First-principles data

## ordered TiSi<sub>0.5</sub>Ge<sub>0.5</sub> (space group P-6m2, #187), -1% biaxial strain in the (11-20) plane
DFT (LDA) results
mean Fermi velocity ⟨v<sub>F</sub>⟩: 3.018 10⁵ m/s
total energy per atom referenced to zero strain: 1.403 meV atom⁻¹
mean in-plane stress (negative in compression): -1.403 GPa

## hcp Sr (space group P63/mmc)
WC results
remark: doubtful
mean Fermi velocity ⟨v<sub>F</sub>⟩: 2.364 10⁵ m/s

## In2SbP (space group P4mm)
LDA+SOC results
mean Fermi velocity ⟨v<sub>F</sub>⟩: 4.907 10⁵ m/s

## AgPb3 (space group Pm-3m)
DFT-PBE results
remark: doubtful
mean Fermi velocity ⟨v<sub>F</sub>⟩: 5.433 10⁵ m/s

## Cd1 Cu1 (space group Pm-3m, #221)
AM05 results
remark: doubtful
mean Fermi velocity ⟨v<sub>F</sub>⟩: 13.28 10⁵ m/s

## Au1 Pt1 Ti2 (space group P4/mmm, #123), on the lattice of Ti2PtCu
RPBE results
remark: doubtful
mean Fermi velocity ⟨v<sub>F</sub>⟩: 2.971 10⁵ m/s

## Hf1 Mo1 N2 (space group P-3m1, #164), +0.75% uniaxial strain along [1-100]
optB88-vdW results
remark: doubtful
mean Fermi velocity ⟨v<sub>F</sub>⟩: 3.426 10⁵ m/s

## N1 Zr1 (space group P6<sub>3</sub>/mmc, #194)
PW91 results
remark: doubtful
mean Fermi velocity ⟨v<sub>F</sub>⟩: 4.572 10⁵ m/s

## TiMoN2 (space group P-3m1), +1.5% biaxial strain in the (0001) plane, other dimensions held
DFT-PBE results
mean Fermi velocity ⟨v<sub>F</sub>⟩: 3.195 10⁵ m/s
total energy per atom referenced to zero strain: 9.322 meV atom⁻¹
mean in-plane stress (negative in compression): 9.667 GPa

## Ag
DFT-PBE results
mean Fermi velocity ⟨v<sub>F</sub>⟩: 13.88 10⁵ m/s
Voigt–Reuss–Hill shear modulus: 27.95 GPa
Young's modulus E in the Hill approximation: 76.13 GPa
stiffness matrix element C11: 112.0 GPa
stiffness matrix element C12: 81.90 GPa
stiffness matrix element C44: 42.23 GPa
experiment: shear modulus = 28 GPa (fcc), Young's modulus = 76 GPa (fcc), C11 = 124 GPa (A1, single crystal, 298 K, adiabatic), C12 = 90.7 GPa (fcc, single crystal, 298 K, adiabatic), C44 = 46.1 GPa (single crystal)

## ordered MnS<sub>0.5</sub>Se<sub>0.5</sub> (space group P3m1, #156)
DFT-PBE results
remark: not the ground state
mean Fermi velocity ⟨v<sub>F</sub>⟩: 1.669 10⁵ m/s
largest single-site spin moment (m<sub>max</sub>): 4.347 Bohr magnetons

## Al
DFT-PBEsol results
remark: doubtful
mean Fermi velocity ⟨v<sub>F</sub>⟩: 14.30 10⁵ m/s

## HfN (space group P63/mmc)
AM05 results
remark: doubtful
mean Fermi velocity ⟨v<sub>F</sub>⟩: 5.123 10⁵ m/s

## L12 PtCu<sub>3</sub>, on the lattice of PtNi3
DFT-PBE results
remark: doubtful
mean Fermi velocity ⟨v<sub>F</sub>⟩: 6.102 10⁵ m/s

## As1 Au1 Si1 (space group F-43m, #216)
DFT (LDA) results
remark: doubtful
mean Fermi velocity ⟨v<sub>F</sub>⟩: 5.662 10⁵ m/s

## hcp Co (space group P63/mmc)
DFT-r2SCAN results
remark: doubtful
mean Fermi velocity ⟨v<sub>F</sub>⟩: 3.623 10⁵ m/s

## Mn1 Te1 (space group P6<sub>3</sub>/mmc, #194), +2% biaxial strain in the (0001) plane
WC results
mean Fermi velocity ⟨v<sub>F</sub>⟩: 3.172 10⁵ m/s
largest single-site spin moment (m<sub>max</sub>): 3.815 Bohr magnetons
experiment: Mn1 Te1 (P63/mmc): ordered moment = 4.62 μB (for Mn, at 2 K, by neutron diffraction, on a single crystal)

## L12 Cu3Ag (space group Pm-3m), +2% biaxial strain in the (001) plane
TPSS results
mean Fermi velocity ⟨v<sub>F</sub>⟩: 8.655 10⁵ m/s
total energy per atom referenced to zero strain: 2.593 meV atom⁻¹
mean in-plane stress (negative in compression): 2.188 GPa

## Nb1 P2 V1 (space group P3m1, #156), at 6 GPa
DFT-PBEsol results
remark: doubtful
mean Fermi velocity ⟨v<sub>F</sub>⟩: 2.605 10⁵ m/s

## L10 NiCu (space group P4/mmm, #123), -0.8% biaxial strain in the (001) plane
DFT-r2SCAN results
mean Fermi velocity ⟨v<sub>F</sub>⟩: 3.309 10⁵ m/s
total energy per atom referenced to zero strain: 0.700 meV atom⁻¹
mean in-plane stress (negative in compression): -1.501 GPa

## N1 Nb1 (space group Fm-3m, #225)
LAK results
mean Fermi velocity ⟨v<sub>F</sub>⟩: 8.640 10⁵ m/s

## Cd1 S2 Sn1 (space group P4/mmm, #123), on the lattice of SnGeS2
DFT-PBEsol results
remark: doubtful
mean Fermi velocity ⟨v<sub>F</sub>⟩: 6.641 10⁵ m/s

## Al2 Ni1 (space group P-3m1, #164), -2.4% uniaxial strain along [0001]
DFT-PBEsol results
remark: doubtful
mean Fermi velocity ⟨v<sub>F</sub>⟩: 6.004 10⁵ m/s

## fcc Ca (space group Fm-3m, #225)
DFT-r2SCAN results
mean Fermi velocity ⟨v<sub>F</sub>⟩: 4.618 10⁵ m/s
total energy with respect to the I4/mmm structure: -15.21 meV atom⁻¹

## Ag1 Cu1 Ru1 (space group P3m1, #156)
DFT-PBEsol results
remark: doubtful
mean Fermi velocity ⟨v<sub>F</sub>⟩: 3.754 10⁵ m/s

## Nb1 P1 (space group P6<sub>3</sub>/mmc, #194), started as NiAs type
DFT-r2SCAN results
remark: doubtful
mean Fermi velocity ⟨v<sub>F</sub>⟩: 3.012 10⁵ m/s

## P2 Si1 Sr1 (space group P3m1, #156)
DFT (LDA) results
mean Fermi velocity ⟨v<sub>F</sub>⟩: 2.050 10⁵ m/s

## MnZn (space group Pm-3m)
DFT-PBEsol results
remark: doubtful
mean Fermi velocity ⟨v<sub>F</sub>⟩: 2.844 10⁵ m/s
Voigt–Reuss–Hill shear modulus: 52.69 GPa
Young's modulus E in the Hill approximation: 140.8 GPa
stiffness matrix element C11: 158.8 GPa
ν (Hill average): 0.336

## infinite-layer SrCuO<sub>2</sub> (space group P4/mmm, #123)
DFT-r2SCAN results
mean Fermi velocity ⟨v<sub>F</sub>⟩: 7.075 10⁵ m/s

## Bi1 Te1 (space group R-3m, #166)
DFT (LDA) results
remark: doubtful
mean Fermi velocity ⟨v<sub>F</sub>⟩: 11.24 10⁵ m/s

## ordered Sn<sub>0.5</sub>Ge<sub>0.5</sub> (space group P6<sub>3</sub>/mmc, #194)
DFT-PBE results
remark: doubtful
mean Fermi velocity ⟨v<sub>F</sub>⟩: 10.40 10⁵ m/s

## Ca1 Cu1 O1 S1 (space group Pmmm, #47), at 15 GPa
DFT-PBEsol results
mean Fermi velocity ⟨v<sub>F</sub>⟩: 6.307 10⁵ m/s